orthorhombic ZnSiN2 [Pna21], (010) surface, 9.4 Å film; HSE06@PBE; electron affinity 3.15 eV
CrSi2-type TaGe2; r²SCAN; atomic volume 16.0 A^3/atom; vs measured: volume 15.79 Å³/atom (diffraction)
Mg2LaTaO6 [R-3], (11-20) surface, 11.1 Å film; RPBE (remark: doubtful: it includes the strain energy of another functional's geometry); surface energy γ 0.56 J m⁻²
MoPt2-type VPt2 [Immm], (001) surface, 8.4 Å film; GGA-PBEsol; D(E) averaged from about 0.2 eV below to about 0.2 eV above E_F 1.284 states/eV per atom
triclinic H5As2PO10 [P-1]; r²SCAN+D3(BJ); enthalpy of formation -1.35 eV/atom
TaN [P63/mmc], (10-10) surface, 10.1 Å film; GGA-PBE; surface energy γ 1.69 J m⁻²
alpha-ThSi2-type LaSi2 [I41/amd], (100) surface, 6.5 Å film; DFT-LDA; work function φ 3.80 eV
hexagonal FeCo [P-6m2], (11-20)-oriented surface, 7.3 Å film; EAM (force field); surface energy γ 2.02 J m⁻²
KHg2, (110)-oriented film, about 11 Å thick, with In for the outermost Hg; DFT-LDA; work function φ 3.31 eV
zinc-blende GaP, (110)-oriented surface, 5.8 Å film; GGA-PBE; ionization energy 5.42 eV; vs measured: ionisation energy 6.01 eV ((110) face)
RhPtO4 [Cmmm], neutral O vacancy (next to 2 Pt and 1 Rh), 24-atom cell; GGA-PBEsol; D(E) averaged from about 0.4 eV below to about 0.4 eV above E_F 0.634 states/eV per atom
hexagonal SiC [P63/mmc]; GGA-PBE (remark: doubtful); D(E) averaged from about 0.4 eV below to about 0.4 eV above E_F 0.093 states/eV per atom
B1 LiF, point defect F(i)^{×}, 32-atom cell, Li-rich; PW91 (remark: doubtful: it includes the strain energy of another functional's geometry); E_f 8.37 eV
rhombohedral LiMoC2 [R-3m], (11-20)-oriented surface, 6.1 Å film; r²SCAN; work function φ 4.60 eV
Ca3ZnO4 [P-43m]; vdW-DF2; m_e* 0.36 mₑ
TiRuO4 [Cmmm], (010) surface, 13.3 Å film; GGA-PBE; work function φ 5.88 eV
tetragonal Pd2Pt2SiGe3 [I4mm]; PET-OMAD-S (machine-learned potential); isotropic shear modulus μ (Hill approximation) 42.13 GPa; Young's modulus E in the Hill approximation 115.8 GPa; elastic constant C11 240.4 GPa; elastic constant C12 70.15 GPa; elastic constant C13 119.7 GPa; elastic constant C33 312.1 GPa
orthorhombic LiAgPdH2 [Cmcm]; r²SCAN; enthalpy of formation -0.20 eV/atom
trigonal HgCd2S2Se [P3m1], (11-20)-oriented surface, 4.3 Å film; r²SCAN (remark: doubtful: it includes the strain energy of another functional's geometry); surface energy γ 0.29 J m⁻²
Ga2PAs [P3m1], Ge substituting for Ga (site 4 of 6), 1 in 18; GGA-PBEsol (remark: doubtful); M_tot per cell 0.375 μ_B; highest spin magnetic moment among all atomic sites 0.056 μ_B
NiFe [R-3m], (10-10) surface, 3.6 Å film; GGA-PBEsol; D(E) averaged from about 0.2 eV below to about 0.2 eV above E_F 1.176 states/eV per atom; DOS spin polarization near E_F -70.34 %; highest spin magnetic moment among all atomic sites 2.849 μ_B
orthorhombic PtSi, point defect Ga(Si), 12.5% Ga; GGA-PBEsol; a-axis lattice constant 5.576 Å; b 3.595 Å; c-axis length 5.969 Å; mean dopant–neighbour distance over the 8 closest atoms 2.644 Å; ΔV_atom/V_atom 0.442 %
CdZnSe2 [P3m1]; HSE; theoretical max. energy gap near E_F 1.814 eV; theoretical gap between the highest occupied and lowest unoccupied levels 1.814 eV; vs measured: CdZnSe2 (alloy, F-43m): band gap 2.1 eV (experimental value quoted from Adachi's 2009 compilation)
alpha-GeTe [R3m], (11-20)-oriented surface, 12.7 Å film; RPBE; electron affinity 3.97 eV; vs measured: GeTe (R3m): electron affinity 4.2 eV (2e+20 carriers per cm³, from Al-Al2O3-GeTe junction, tunnelling)
monoclinic HfTe2 [C2/m]; optB88-vdW; D(E) averaged from about 0.4 eV below to about 0.4 eV above E_F 0.219 states/eV per atom
Hf2CO [R-3m]; GGA-PBEsol; enthalpy of formation -1.82 eV/atom
monoclinic GeSiN2O [Cm], point defect Ga(Si), 25% Ga; PBE0; theoretical gap between the highest occupied and lowest unoccupied levels 1.166 eV
L12 Pd3Au; r²SCAN (remark: doubtful); D(E) averaged from about 0.4 eV below to about 0.4 eV above E_F 1.083 states/eV per atom; ΔE_mix vs. Fm-3m Pd and Fm-3m Au -69.55 meV per atom
rhombohedral ScInAl2O6 [R3]; GGA-PBEsol; excess enthalpy over a mechanical mixture of R32 InAlO3 and R32 ScAlO3 -0.740 meV per atom
trigonal Mg3SSeTe [P3m1], point defect V(Mg)^{×} (next to 1 Se and 3 Te), 54-atom cell, from the pure elements; SCAN (remark: doubtful: it includes the strain energy of another functional's geometry); E_f 3.79 eV
orthorhombic ordered Cd0.2Hg0.8S [Imm2], (100)-oriented surface, 8.3 Å film; r²SCAN; theoretical bandgap energy 1.17 eV
Mo2S3Te [P3m1], neutral S vacancy (site 1 of 3), 24-atom cell, from the pure elements; DFT-LDA (remark: doubtful: it includes the strain energy of another functional's geometry); E_f 3.70 eV